DFT results

- TaNb2Rh3 in P4/mmm, neutral tantalum monovacancy, 24-atom cell: SCAN+rVV10 density of electronic states g(E) within roughly 0.4 eV on either side of the Fermi level 0.722 states/eV per atom
- TiPt2 in Immm, (010) surface, 7.5 Å film: MEAM (force field) surface energy per unit area 2.99 J m⁻²
- RuNiAl12 in Amm2, neutral aluminum monovacancy (next to 9 Al and 2 Ni), 28-atom cell: r²SCAN-L density of electronic states g(E) within roughly 0.4 eV on either side of the Fermi level 0.341 states/eV per atom
- Ru4NiAl3Ge2 in C2/m: PET-OMat-S (machine-learned potential) bulk modulus K 194 GPa
- Ba2Bi2S5 in C2/m: hybrid DFT (HSE06) unit cell dimension a 14.58 angstrom, cell length b 5.355 angstrom, unit-cell edge length c 8.486 angstrom, mass per unit volume 5.232 g/cm³, average nearest-neighbor distance ⟨d_NN⟩ 2.852 angstrom, lattice angle β of the conventional cell 125.2 degrees
- α-Bi2SeO5: r²SCAN+D3(BJ) unit cell dimension a 11.33 angstrom, cell length b 16.28 angstrom, unit-cell edge length c 5.483 angstrom; vs experimental value: a = 11.425, b = 16.244, c = 5.487 Å (293 K, diffraction, on the paper's own axes)
- SiSb4Te7 in P-3m1, chlorine substitutional on tellurium (site 4 of 4), 1 in 28: rVV10 calculated electronic gap between occupied and empty levels 0.000 eV
- LaMnIn5 in P4/mmm: hybrid DFT (HSE06) density of electronic states g(E) within roughly 0.4 eV on either side of the Fermi level 0.404 states/eV per atom, spin polarization P close to the Fermi level -8.74 %, largest atomic spin magnetic moment 4.129 μ_B
- Hf3S4Te2 in P-3m1, neutral hydrogen interstitial, 36-atom cell, from the pure elements: HSE06+D3(BJ) (remark: doubtful: it includes the strain energy of another functional's geometry) formation energy E_f 1.01 eV
- BaAg2GeSSe3 in P1, neutral silver monovacancy (site 1 of 2), 32-atom cell, from the pure elements: DFT-PBEsol formation energy E_f 0.18 eV
- InGaSe2 in P3m1, bismuth substitutional on selenium (site 4 of 4), 1 in 16: rev-vdW-DF2 substitutional energy 1.93 eV
- BaZnP, film, in (010) orientation,, about 12 Å thick (on the ordered crystal's own axes): hybrid DFT (HSE06) calculated bandgap energy 0.67 eV
- TiNb2Ge2 in P4/mbm: DFT (r2SCAN) density of electronic states g(E) within roughly 0.4 eV on either side of the Fermi level 0.372 states/eV per atom
- Sc2BiSe in R-3m, indium substitutional on scandium, 1 in 14: vdW-DF2 (remark: doubtful: it includes the strain energy of another functional's geometry) substitutional energy 1.71 eV
- Mg4PdBi in C2/c, (001) surface, 10.5 Å film: DFT (r2SCAN) average nearest-neighbor distance ⟨d_NN⟩ 2.685 angstrom, separation of the film's two opposite outermost atomic planes 9.265 angstrom, smallest interatomic separation 2.569 angstrom
- spinel ZnGa2O4 in Fd-3m, sodium substitutional on zinc, 1 in 8: BEEF-vdW net spin magnetic moment per cell 0.998 μ_B, largest atomic spin magnetic moment 0.087 μ_B
- CsBrF6 in R-3m, Cl substituting for Br, 1 in 4: hybrid DFT (HSE06) calculated largest energy gap near the Fermi level 4.600 eV, calculated electronic gap between occupied and empty levels 4.600 eV
- Zr4TaNb3N8 in Amm2, sulfur substitutional on nitrogen (next to 3 Nb, 1 Ta and 2 Zr), 1 in 16: WC density of electronic states g(E) within roughly 0.4 eV on either side of the Fermi level 0.404 states/eV per atom
- KHg2AlS4 in I222, (001)-oriented surface, 12.7 Å film: DFT (r2SCAN) calculated bandgap energy 2.18 eV
- Pt7Ag5 in P2/m, Pd substituting for Ag (next to 5 Ag and 7 Pt), 1 in 10: hybrid DFT (HSE06) density of electronic states g(E) within roughly 0.4 eV on either side of the Fermi level 0.592 states/eV per atom
- CsScCdBr6 in P312, neutral bromine monovacancy, 27-atom cell: MS2 net spin magnetic moment per cell 1 μ_B, largest atomic spin magnetic moment 0.524 μ_B
- Zr3NbSi4C8 in Pm, neutral Si vacancy (site 4 of 4), 32-atom cell: DFT-PBEsol (remark: doubtful: the average over energy may be far from the value at the Fermi level itself, and can even change the other way) density of electronic states g(E) within roughly 0.4 eV on either side of the Fermi level 0.238 states/eV per atom
- Cu4Sn in P4/nbm: PET-OMAD-S (machine-learned potential) volume per atom 14.5 Å³/atom
- TiMo2VS8 in P3m1: rVV10 density of electronic states g(E) within roughly 0.4 eV on either side of the Fermi level 0.255 states/eV per atom, spin polarization P close to the Fermi level -19.75 %, largest atomic spin magnetic moment 0.816 μ_B